Computed values

Formula  Symmetry  System  Functional  Result  measured
rhombohedral ScIn2BN4  R3m  -  rev-vdW-DF2  directionally averaged hole effective mass (harmonic mean) 0.558 m_0  -
orthorhombic MgGa2O4  Pnma  sheared by +1.12% between the [100] and [010] axes  HSE06  calculated min. direct gap 4.930 eV  -
CdI2-type VTe2  -  +1.5% (0001) biaxial strain  LDA  electronic DOS in a window of about ±0.2 eV centered on the Fermi energy 0.869 states/eV per atom; mean carrier speed at the Fermi energy 2.907 10⁵ m/s; spin polarization near the Fermi level -0.02 %; maximum site-projected spin moment 0.168 μ_B  -
Li2SnTe3  Cm  Imm2 order  SCAN  calculated energy band gap 0.63 eV  -
rhombohedral CrTa2NbN4  R3m  -  PBEsol+DMFT  maximum long-time d-shell magnetic moment in the paramagnetic phase 2.533 μ_B; instantaneous d-shell moment (maximum over sites) 2.849 μ_B  -
tetragonal Hg2PbSiP4  I-4  -  PET-OMAD-S+D3(BJ) (machine-learned potential)  average volume per atom 22.8 Å³ per atom  -
orthorhombic ScPd5Ge2  Immm  -  PET-OMat-S (machine-learned potential)  bulk modulus B_0 128 GPa  -
In2Al2NSb3  Pmm2  -  GGA-PBEsol  electronic DOS in a window of about ±0.2 eV centered on the Fermi energy 0.142 states/eV per atom  -
B2 PdCu  -  -  AM05  average volume per atom 12.9 Å³ per atom  volume 13.34 Å³/atom (diffraction)
tetragonal NiZnC4N4  P4_2/mcm  at 3 GPa  r²SCAN  average volume per atom 16.1 Å³ per atom  -
monoclinic V2Nb2S5Se3  Pm  -  rev-vdW-DF2  formation enthalpy -0.98 eV atom⁻¹  -
cubic NiGe2  Fm-3m  -  GGA-PBEsol  bulk modulus B_0 126 GPa  -
monoclinic Fr3CuAg2P2  C2/m  -  HSE06  calculated min. direct gap 1.950 eV; directionally averaged hole effective mass (harmonic mean) 0.882 m_0  -
tetragonal Cd2SeTe  P-4m2  uniaxial strain ε = +3% along [100]  LDA  average volume per atom 30.7 Å³ per atom  -
HfMoWN3  Imm2  -  HSEsol  calculated energy band gap 0.00 eV  -
Ta3Cr3Ge2  R32  -  PET-OMat-S (machine-learned potential)  lowest zone-centre optic mode frequency (negative when imaginary) 110.2 cm-1  -